r2SCAN meta-GGA gives the Zr-Pt-Ga compound ZrPtGa (space group P-62c) a volume of 17.6 Å³ per atom.
r2SCAN meta-GGA predicts that the Mn-Co-Ga compound MnCo4Ga5 (space group P4/mmm) has a volume of 12.1 Å³ per atom.
r2SCAN+U gives Mn3Ga2Si3O12 garnet a volume of 10.2 Å³ per atom.
r2SCAN+rVV10 predicts that anti-CdCl2-type Y2C has a volume of 23.0 Å³ per atom. In experiments on it, the volume is 22.71 Å³/atom (diffraction).
r2SCAN meta-GGA predicts that Ti4SiC2 (space group Cmcm) has a volume of 12.7 Å³ per atom.
r2SCAN meta-GGA gives the scandium palladium germanide Sc2PdGe (space group Fm-3m) a volume of 18.3 Å³ per atom.
r2SCAN+rVV10 gives Mg2P2Se6 (space group R-3) a volume of 23.9 Å³ per atom. In the lab, it shows a volume of 23.91 Å³/atom (diffraction).
r2SCAN meta-GGA gives Th3P2Te (space group P-3m1) a volume of 27.3 Å³ per atom.
r2SCAN meta-GGA predicts that body-centered cubic Ag3PO4 has a volume of 13.6 Å³ per atom. When Ag3PO4 (P-43n) is measured, the volume is 13.68 Å³/atom (diffraction).
r2SCAN+U+rVV10 predicts that SrCuO2(O2) (space group P-1) has a volume of 13.0 Å³ per atom.
r2SCAN meta-GGA gives Al2SiTe (space group C2/m) a volume of 26.7 Å³ per atom.
r2SCAN meta-GGA gives the barium niobium oxide Ba2Nb5O9 (space group P4/mmm) a volume of 13.4 Å³ per atom. When it is measured, the volume is 13.29 Å³/atom (diffraction).
r2SCAN meta-GGA predicts that Ni7PtSi8 (space group P-1) has a volume of 12.3 Å³ per atom.
r2SCAN+rVV10 gives Sc7Ge2Te2 (space group Imm2) a volume of 22.2 Å³ per atom.
HSE06 hybrid DFT gives Ag4GaIr3(SO4)8 (space group C2/m) a volume of 13.2 Å³ per atom.
r2SCAN meta-GGA gives Heusler Co2TiSi a volume of 11.6 Å³ per atom.
r2SCAN meta-GGA gives CsYF4 (space group Cmcm) a volume of 22.0 Å³ per atom.
HSE06 hybrid DFT predicts that SrGaN (space group P4/nmm) has a volume of 18.7 Å³ per atom.
r2SCAN meta-GGA predicts that the praseodymium tungsten nitride Pr2WN4 (space group Fddd) has a volume of 16.7 Å³ per atom.
r2SCAN+rVV10 predicts that forsterite (Mg2SiO4) (space group Pnma) (no spin) has a volume of 10.2 Å³ per atom. When Mg2SiO4 (Pnma) is measured, the volume is 10.37 Å³/atom (295 K, diffraction).
r2SCAN+rVV10 gives PtSbSe (space group P213) a volume of 21.4 Å³ per atom.
r2SCAN meta-GGA predicts that the Gd-Mg compound GdMg (space group P4/mmm) has a volume of 28.3 Å³ per atom. When GdMg (Pm-3m) is measured, the volume is 27.96 Å³/atom (diffraction).
r2SCAN meta-GGA predicts that ordered Hf0.5Zr0.5RuH3 (space group Amm2) has a volume of 8.7 Å³ per atom.
r2SCAN+rVV10 gives TaSbO4 (space group Pbcn) a volume of 13.8 Å³ per atom. In the lab, TaSbO4 (Pnna) shows a volume of 13.37 Å³/atom (diffraction).